Computed values

formula  symmetry  case  theory  remark  result  measured
cesium lithium sulfide (CsLiS)  P6_3/mmc  (11-20) facet, 8.5 Å thick  rSCAN  -  calculated lowest direct band-gap energy E_dir 2.535 eV  -
lithium lanthanum gold oxide (LiLa4AuO8)  Cmmm  neutral vacant lanthanum site (Va_{La}) (site 2 of 2), supercell size: 28 atoms  GGA-PBEsol  -  mean outward displacement of first-shell atoms from the defect site 0.121 Å; greatest distance moved by any host atom 0.280 Å  -
Hf3Se5Te  Cm  sheet, 2 layers  optB86b-vdW  doubtful  WF 5.14 eV  -
GaAl3PSb2As  Pm  -  r²SCAN  -  atomic volume 25.2 Å³/atom  -
I1 S1 Sb1  Pnma  iodine-site tellurium (Te_{I}), 1 of 8 replaced  DFT-LDA  doubtful: the moment doesn't fit the electron count, so bands are partly filled on this k-mesh  calculated largest spacing between adjacent energy levels near the Fermi level 1.002 eV; calculated gap between the highest occupied and lowest unoccupied levels 0.000 eV  undoped I1 S1 Sb1 (paraelectric orthorhombic Pnma): band gap 1.89 eV (single crystal, 300 K, optical absorption spectroscopy)
Ge2 S5 Sc2  P-3m1  free-standing 2D crystal, 2 ML  rev-vdW-DF2  -  orientationally averaged effective hole mass (harmonic average) 0.754 m_0  -
Bi2 Se1 Te2  R3m  free-standing 2D crystal, 1-layer slab  PBE+D3  doubtful  VBM depth below vacuum 5.83 eV  -
C1 Ge2 O2  I-4m2  free-standing 2D crystal, 2 ML  PBE+D3(BJ)  -  VBM depth below vacuum 7.52 eV  -
rocksalt MgS  -  (001) facet, 15.5 Å thick  WC  -  electron affinity 2.65 eV  -
Na1 Nb1 S1 Se1  P-6m2  (11-20) facet, 5.1 Å thick  DFT-LDA  -  surface energy per unit area 1.27 J/m²  -
SnSi4C5  Cm  B substituting for C (site 5 of 5), 1 in 15  DFT-LDA  -  energy of substitution 1.66 eV  -
Pt  -  (001) facet, 17.6 Å thick  GGA-PBEsol  -  density of states within about 0.2 eV of the Fermi energy 1.856 states/eV per atom  -
scandium aluminum nitride (ScAlN2)  Pna2_1  -  HSE  -  calculated lowest direct band-gap energy E_dir 4.354 eV  -
intermetallic TiNbRu4Al2  R-3m  (11-20) facet, 10.7 Å thick  GGA-PBEsol  -  WF 4.64 eV  -
strontium silver cadmium oxide (SrAg4CdO4)  C2  neutral vacant oxygen site (Va_{O}) (4-fold site), supercell size: 30 atoms  HSE06+D3(BJ)  -  calculated largest spacing between adjacent energy levels near the Fermi level 1.435 eV; calculated gap between the highest occupied and lowest unoccupied levels 1.435 eV  -
O4 Si1 Sn1  P2  -  PBE0  -  calculated largest spacing between adjacent energy levels near the Fermi level 5.293 eV; calculated gap between the highest occupied and lowest unoccupied levels 5.293 eV  -
zirconium germanide (ZrGe)  Pnma  (100) facet, 10.5 Å thick  GGA-PBEsol  -  density of states within about 0.2 eV of the Fermi energy 0.567 states/eV per atom  -
Cd3Se2S  Cmc21  (010) surface, 7.4 Å film  GGA-PBEsol  -  VBM depth below vacuum 5.78 eV  -
Ge1 S1  -  neutral germanium on the sulfur site (Ge_{S}) in a sheet, supercell size: 32 atoms  PBE+D3  -  VBM depth below vacuum 4.99 eV  -
C1 Hf2 N2 Zr1  P-3m1  neutral zirconium on the hafnium site (Zr_{Hf}), 24-atom simulation cell, with respect to the elemental phases  SevenNet-0 (machine-learned potential)  -  formation energy E_f 0.19 eV  -
Al2 As1 P1  R3m  (11-20) facet, 4.0 Å thick  GGA-PBE  -  electron affinity 3.73 eV  -
hafnium zirconium titanium nitride (Hf2Zr2TiN5)  R-3m  -  GGA-PBE  -  density of states within about 0.4 eV of the Fermi energy 0.353 states/eV per atom  -
S1 Se1 W1  -  tungsten-site chromium (Cr_{W}) in a sheet, 14.3% Cr doping  HSEsol  doubtful  calculated largest spacing between adjacent energy levels near the Fermi level 1.898 eV; calculated gap between the highest occupied and lowest unoccupied levels 1.898 eV  -
tantalum silicide (TaSi)  P6_3/mmc  (0001) facet, 19.7 Å thick  DFT-LDA  doubtful  density of states within about 0.2 eV of the Fermi energy 0.572 states/eV per atom  -
Ba4 Ge3 O12 Si1  P1  -  GGA-PBEsol  -  average nearest-neighbor distance around Si (CN = 4) 1.646 Å  -
Mg1 N2 Si1  R3m  (11-20) facet, 6.2 Å thick  GGA-PBE  -  surface energy per unit area 0.99 J/m²  -
indium aluminum oxide (InAl3O6)  R3  neutral aluminum on the indium site (Al_{In}), supercell size: 40 atoms  GGA-PBE  -  calculated largest spacing between adjacent energy levels near the Fermi level 3.730 eV; calculated gap between the highest occupied and lowest unoccupied levels 3.730 eV  -
wurtzite SiGe  P63mc  -  GGA-PBE  -  calculated largest spacing between adjacent energy levels near the Fermi level 0.372 eV; calculated gap between the highest occupied and lowest unoccupied levels 0.372 eV  Si0.5Ge0.5 (alloy, amorphous): optical gap 1.43 eV (film, hydrogenated a-Si,Ge:H, about 50 at.% Ge, magnetron sputtered, Tauc plot)
O2 Si1  C222_1  (110) facet, 4.3 Å thick  rigid-ion Morse (force field)  -  surface energy per unit area 1.31 J/m²  O2 Si1 (phase not stated): mean surface energy 0.307 J/m² (silica)
WMo3  P4/mmm  (110) surface, 6.7 Å film  PET-OMat-S (machine-learned potential)  -  surface energy per unit area 2.93 J/m²  -
cadmium telluride (CdTe)  -  (110) facet, 7.0 Å thick  HSE  -  VBM depth below vacuum 5.78 eV  ionisation energy 5.78 eV ((110) face, photothreshold)
Al2 Ga2 Lu3 O12 Sc1  R3  -  GGA-PBE  -  formation enthalpy -2.90 eV/atom  -